Calculated properties

Calculations on Ga3B3AsSb5 (space group Cm, no. 8) with DFT (LDA) yield a V/N of 21.4 Å3/atom.
In the lab, Nb3Au (Pm-3n) shows a volume of 17.73 Å³/atom (diffraction). Calculations on A15 Nb3Au with DFT (PBEsol) yield a V/N of 17.4 Å3/atom.
With vdW-DF-C09, we obtain for CrOCl (space group Pmmn, no. 59) a V/N of 15.4 Å3/atom.
With DFT (PBEsol), we obtain for Li4SiCPN3 (space group Amm2, no. 38) a V/N of 16.2 Å3/atom.